Volume: theory against experiment

### NaBiF6 (R-3)
| source | value | notes |
|---|---|---|
| HSE06 | 18.66 Å³/atom | calculated |
| PBE | 18.92 Å³/atom | calculated |
| LDA | 13.98 Å³/atom | calculated |
| expt. | 16.36 Å³/atom | diffraction |

### NpB2 (P6/mmm)
| source | value | notes |
|---|---|---|
| PBE | 10.91 Å³/atom | calculated |
| r2SCAN | 11.57 Å³/atom | calculated |
| PBEsol | 10.42 Å³/atom | calculated |
| expt. | 11.49 Å³/atom | diffraction |

### LiGaGe (P63mc)
| source | value | notes |
|---|---|---|
| r2SCAN | 17.05 Å³/atom | calculated |
| LDA | 16.53 Å³/atom | calculated |
| PBE | 17.71 Å³/atom | calculated |
| expt. | 17.07 Å³/atom | diffraction |

### Cs2Al2O(AsO4)2 (P-1)
| source | value | notes |
|---|---|---|
| HSE06 | 18.25 Å³/atom | calculated |
| r2SCAN | 17.74 Å³/atom | calculated |
| expt. | 17.66 Å³/atom | 295 K, diffraction |

### Na3CoO3 (P-1)
| source | value | notes |
|---|---|---|
| r2SCAN+U | 13.58 Å³/atom | calculated |
| PBE | 14.15 Å³/atom | calculated |
| r2SCAN | 13.53 Å³/atom | calculated |
| expt. | 13.78 Å³/atom | diffraction |

### epsilon′-Mg54Ag17
| source | value | notes |
|---|---|---|
| r2SCAN | 20.38 Å³/atom | calculated |
| expt. | 20.89 Å³/atom | diffraction |

### PaCl5 (C2/c)
| source | value | notes |
|---|---|---|
| r2SCAN+rVV10 | 29.88 Å³/atom | calculated |
| optB86b-vdW | 29.82 Å³/atom | calculated |
| rev-vdW-DF2 | 30.06 Å³/atom | calculated |
| expt. | 30.38 Å³/atom | diffraction |

### K4(C4H4O6)2·H2O (C2)
| source | value | notes |
|---|---|---|
| r2SCAN+rVV10 | 10.77 Å³/atom | calculated |
| expt. | 11.05 Å³/atom | 135 K, diffraction |

### adamite (Zn2(AsO4)(OH))
| source | value | notes |
|---|---|---|
| r2SCAN | 11.89 Å³/atom | calculated |
| r2SCANh | 11.81 Å³/atom | calculated |
| r2SCAN+rVV10 | 11.73 Å³/atom | calculated |
| expt. | 11.88 Å³/atom | diffraction |
| expt. | 12.06 Å³/atom | diffraction |

### Ag2ReCl6 (R-3)
| source | value | notes |
|---|---|---|
| HSE06+D3 | 22.55 Å³/atom | calculated |
| rev-vdW-DF2 | 22.75 Å³/atom | calculated |
| r2SCAN+rVV10 | 22.5 Å³/atom | calculated |
| expt. | 23.19 Å³/atom | 293 K, diffraction |

### Sr2Mn3(HPO4)2(PO4)2 (P21/c)
| source | value | notes |
|---|---|---|
| r2SCAN+U | 12.05 Å³/atom | calculated |
| expt. | 12.03 Å³/atom | 296 K, diffraction |

### FeVO4 (Cmcm)
| source | value | notes |
|---|---|---|
| PBEsol | 11.71 Å³/atom | calculated |
| PBE | 12.31 Å³/atom | calculated |
| LDA | 10.97 Å³/atom | calculated |
| expt. | 11.86 Å³/atom | diffraction |